DFT results

F5 Pd2 Rb1 [Imma], V_Pd× center (4-fold site), 32-atom supercell, referenced to the pure elements | optB88-vdW (remark: doubtful: it includes the strain energy of another functional's geometry) | formation energy E_f: 0.45 eV
Ta8 W1 [I4/mmm] | optB88-vdW | N(E) within ~0.4 eV of EF: 1.218 states/eV per atom
Pt2CuGa [P4/mmm], neutral Cu-on-Pt antisite, 32-atom cell, from the pure elements | r²SCAN | formation energy E_f: 0.67 eV
Ge6 Nb1 Ti2 [C222], (001) surface, film 13.5 angstroms in thickness | r²SCAN | N(E) within ~0.2 eV of EF: 0.628 states/eV per atom
Ag1 O2 Tl1 [R3̄m] | r²SCAN | unit-cell edge length a: 3.427 Å | lattice parameter c: 19.20 Å [experiment: a = 3.568, c = 18.818 Å (3-layer polytype, powder)]
Sc2Se3 [P21/m], (100) surface, 13.0 Å film | r²SCAN | surface energy per unit area: 0.67 J/m²
Mg3V2O8 [Cmce] | HISS | calculated largest gap near EF: 5.842 eV | calculated energy separation between the highest filled and lowest empty states: 5.842 eV [experiment: optical gap 3.85 eV (fundamental absorption boundary, optical absorption)]
InGa4Bi, (11-20) film, about 7 Å thick | N12 | vacuum work function: 3.71 eV
Ag2 Ba1 Ge1 S3 Se1 [Cm] | r²SCAN | calculated electronic band gap: 0.86 eV
Pt2 Te3 [R3̄c] | HSE06 | N(E) within ~0.4 eV of EF: 0.405 states/eV per atom
C1 N3 Zr4 [P4/mmm], (110) surface, film 11.5 angstroms in thickness | HSE06 (remark: doubtful: it includes the strain energy of another functional's geometry) | surface energy per unit area: 1.62 J/m²
TaMo2CN2 [P-6m2], (11-20) surface, 5.8 Å film | r2SCAN+SOC | vacuum work function: 4.40 eV
fcc Pt, (311) surface, film 4.7 angstroms in thickness | BEEF-vdW | surface energy per unit area: 1.75 J/m² [experiment: Pt (Fm-3m): mean surface energy 2.28 J/m² (solid at melting point)]
Hf4 S1 [P2/c], (001) surface, film 11.4 angstroms in thickness | LDA | calculated electronic band gap: 0.00 eV
Al3 Fe4 Ni1 [Cmmm] | HSE06 (remark: doubtful: it includes the strain energy of another functional's geometry) | ΔH_mix relative to Fe₅Al₃ (Cmmm) and Ni₅Al₃ (Cmmm): 172.4 meV/atom
O1 Sc4 [Pm3̄m], Hf_Sc center (12-fold site), 1 of 32 replaced | LDA | N(E) within ~0.4 eV of EF: 1.382 states/eV per atom
Co3 Ti2 Y1 [P4/mmm] | MACE-MPA-0 (machine-learned potential) | lowest q = 0 optical phonon frequency ν_opt (minus sign if imaginary): 76.35 cm^-1
As1 P3 [Cm], Sn_As center, 1 of 12 replaced | optB88-vdW (remark: doubtful: it includes the strain energy of another functional's geometry) | substitutional energy: 0.23 eV
CsRu2As2 [I4/mmm] | GGA-PBEsol | N(E) within ~0.4 eV of EF: 0.730 states/eV per atom | arithmetic mean of the Voigt and Reuss shear moduli: 22.80 GPa | Young's modulus (Voigt–Reuss–Hill average): 58.09 GPa | elastic tensor component C11: 65.82 GPa | elastic tensor component C12: 32.91 GPa | elastic tensor component C13: 34.98 GPa
Al1 Ca1 Cu1 [I4/mmm], Cuᵢ× center, 30-atom supercell, referenced to the pure elements | HSE06 (remark: doubtful: it includes the strain energy of another functional's geometry) | formation energy E_f: 0.71 eV
Cu1 Li5 O4 [P1̄], (100) surface, film 6.6 angstroms in thickness | GGA-PBEsol | calculated Eg^dir: 1.250 eV
As1 In2 N1 [Pmc2₁], (110) surface, film 10.1 angstroms in thickness | r²SCAN | calculated electronic band gap: 0.68 eV
Co2PtSi2 [P4/mbm], (100) surface, 9.9 Å film | LDA | N(E) within ~0.2 eV of EF: 0.765 states/eV per atom | DOS spin polarization near EF: -3.96 % | largest local magnetic moment (spin contribution): 0.650 μB
Mn1 P1 Sr1 [P4/nmm], Fe_Mn center, 1 of 8 replaced | r2SCAN+rVV10 (remark: doubtful: the cells may be in different spin or electronic states, so their differences needn't come from the stated change) | N(E) within ~0.4 eV of EF: 0.493 states/eV per atom | DOS spin polarization near EF: -48.59 % | total spin moment per cell: 29.74 μB | largest local magnetic moment (spin contribution): 3.944 μB